First-principles data

- germanium disulfide-II, bands: hse06, direction: fastest, kelvin: 300, field: 100, length: 50: ensemble Monte Carlo (on r2SCAN's valleys corrected by HSE06) electron vd,max 0.63 10⁷ cm/s, E-field to attain 90% of max. electron velocity 320 kV/cm, percentage fall in electron velocity from its maximum on doubling the field 13 %, electron drift velocity under an applied field of 100 kV/cm 0.28 10⁷ cm/s, electron ⟨E⟩ at 100 kV/cm 0.046 eV, mean electron velocity over the first 50 nm of travel (E = 100 kV/cm) 0.27 10⁷ cm/s
- ThBiH in P-6m2, temperature: 300: Boltzmann equation in PET-MAD, on a structure that the potential relaxed and DFT didn't direction-averaged lattice thermal conductivity at 300 K from the phonon BTE with a machine-learning interatomic potential 8.24 W m-1 K-1, maximum directional lattice thermal conductivity κ_lat at T = 300 K (BTE with MLIP force constants) 11.94 W m-1 K-1, MLIP-BTE phonon thermal conductivity at 300 K, minimised over all directions 6.39 W m-1 K-1, κph anisotropy ratio (max/min, 300 K, MLFF + BTE) 1.87, direction-averaged LTC in the isotopically pure limit at 300 K (MLP-based phonon BTE) 8.25 W m-1 K-1, mean relative phonon linewidth at 300 K (BTE, machine-learning potential) 1.69 %
- Sc5Ta2B12 in C2/m: r²SCAN volumetric mass density 6.05 g cm⁻³, formation energy ΔEcp relative to the most competing phases 10 meV/atom, cohesive energy 6.70 eV atom⁻¹, DOS at the Fermi level 0.24 per eV per atom
- CuBe3AlTe5(232) in P1: r2SCAN+rVV10 specific surface energy 0.57 J/m²
- tetragonal SiS2 in I-42d: r²SCAN average volume per atom 22.4 Å^3/atom [expt.: volume = 21.34 Å³/atom (diffraction)]
- zinc-blende gallium antimonide: r2SCAN+rVV10 average volume per atom 28.4 Å^3/atom
- Ra2ErPaO6 in C2/m: r2SCAN+rVV10 (remark: 4f moments left out) magnetic moment per atom 0.00 μB/atom
- Nd2WO6 in P212121: HSE (remark: 4f moments left out) magnetic moment per atom 0.00 μB/atom
- Ag3SO4 in P-3m1: r²SCAN formation energy from the elements -0.82 eV atom⁻¹
- Al2TaO4N in Pnma: r²SCAN (remark: without LO-TO splitting) highest-frequency Γ mode without LO–TO splitting 953 cm^-1
- Hg2CoMoO6 in P1: r2SCAN+U formation energy from the elements -1.21 eV atom⁻¹
- Ca3YAlGeTe2O14 in C2/m: G₀W₀@r2SCAN (with r2SCAN's spin-orbit coupling added) calculated min. direct gap (G0W0, incl. SOC) 4.78 eV, calculated difference between the direct and fundamental band gaps (G0W0+SOC) 0.36 eV
- LiAl2O4H in R-3m: r2SCAN, of the electrons alone, at long wavelengths refractive index anisotropy (Δn) 0.030, RI 1.698
- PWO-III in P21/c, temperature: 300: Boltzmann equation in r2SCAN r2SCAN BTE lattice thermal conductivity at 300 K, averaged over x, y and z 0.77 W m-1 K-1, lattice contribution to the thermal conductivity along the least conducting axis at 300 K, calculated by solving the BTE with the r²SCAN functional 0.58 W m-1 K-1, max-to-min anisotropy ratio of the phonon thermal conductivity at 300 K from r²SCAN BTE calculations 1.61, mean phonon Γ/ω (r2SCAN, 300 K) 5.3 %, proportion of the phonon thermal conductivity due to interband tunnelling at 300 K in r2SCAN 57 %
- NaLi2PO4 in Pmn21: r²SCAN magnetic moment per atom 0.00 μB/atom
- TiPdSn in P63mc: r²SCAN volumetric mass density 7.76 g cm⁻³, formation energy ΔEcp relative to the most competing phases 20 meV/atom, cohesive energy 4.63 eV atom⁻¹
- CeTaO4 (cerium tantalate) in P21/c: r²SCAN (remark: the magnetic order is undecided) magnetic moment per atom 0.17 μB/atom
- Be3TeSe2 in Cc, temperature: 300: HSE HSE06 BTE lattice thermal conductivity κL in the best-conducting direction at 300 K 45.24 W m-1 K-1, directionally averaged lattice thermal conductivity κL of the isotopically pure crystal at 300 K from the HSE06 phonon BTE 68.43 W m-1 K-1, relative contribution of four-phonon processes to the scattering of heat-carrying modes at 300 K, from the Boltzmann transport equation with HSE06 5.3 %, phonon mean free path at 50% cumulative lattice thermal conductivity at 300 K (BTE, HSE06) 221.4 nm, lattice thermal conductivity along the a axis at 300 K from the Boltzmann transport equation with HSE06 44.16 W m-1 K-1, κL along b at 300 K (BTE, HSE06) 39.10 W m-1 K-1
- Cu6HfTaTe7I in R3m: HSE calculated band-gap energy 1.79 eV
- La2Sc2O in P4/mmm: r²SCAN volumetric mass density 5.27 g cm⁻³, formation energy ΔEcp relative to the most competing phases 3 meV/atom, cohesive energy 5.03 eV atom⁻¹, DOS at the Fermi level 0.65 per eV per atom
- CoBO3 in R-3c: r²SCAN modulus of elasticity in shear 162 GPa, E 397 GPa
- CaAs2O6 in P63/mcm: HSE calculated band-gap energy 5.65 eV
- Sc2Mg6N in P-3m1: r²SCAN average volume per atom 20.4 Å^3/atom
- Na2BaO in I4/mmm: r²SCAN compression modulus 17 GPa
- TiFeCo4Ge2 in I41/amd: r²SCAN modulus of elasticity in shear 97 GPa, E 251 GPa
- Nd5Bi3 in P63/mcm: r2SCAN+rVV10 transport spin polarization (negative if minority spins dominate) 0.00 %, r.m.s. velocity on the Fermi surface 3.33 10⁵ m/s, lowest plasma frequency ωp along any direction 2.02 eV, resistivity–mean free path product 23.8 10⁻¹⁶ Ω m², ρλ figure of merit along the optimum axis 13.5 10⁻¹⁶ Ω m², worst-axis ρλ product 38.4 10⁻¹⁶ Ω m²
- 312 MAX phase Ti3SnC2: r²SCAN volumetric mass density 5.97 g cm⁻³, formation energy ΔEcp relative to the most competing phases -16 meV/atom, cohesive energy 6.32 eV atom⁻¹, DOS at the Fermi level 0.33 per eV per atom [expt.: density = 5.95 g/cm³ (theoretical density from lattice parameters)]
- AlTi2O4 in Fd-3m: r²SCAN magnetic moment per atom 0.00 μB/atom
- Zr2W2O7 in Fd-3m: r2SCAN+U volumetric mass density 8.64 g cm⁻³, formation energy ΔEcp relative to the most competing phases 169 meV/atom
- CaYAlSi2 in Pnma: r²SCAN average volume per atom 20.8 Å^3/atom
- Sc4NbV3Ir8Sb8 in C2: r²SCAN modulus of elasticity in shear 69 GPa, E 182 GPa
- BiSbAs in P-3m1: r2SCAN+rVV10 magnetic moment per atom 0.00 μB/atom